| compound | symmetry | system | measured | method | result |
|---|---|---|---|---|---|
| orthorhombic NbO₄W | Cmmm, no. 65 | uniaxial strain ε = -2.4% along [100] | - | r2SCAN meta-GGA | energy difference ΔE with respect to the unstrained lattice 12.53 meV per atom; uniaxial stress (+ tensile, − compressive) -14.57 GPa |
| Ba3SrTa2O9 | P63/mmc | - | a = 6.079, c = 15.32 Å (diffraction) | r2SCAN meta-GGA | a-axis length 6.030 Å; unit-cell edge length c 15.90 Å; volumetric mass density 6.670 g/cm³; mean nearest-neighbour (NN) spacing 2.166 Å |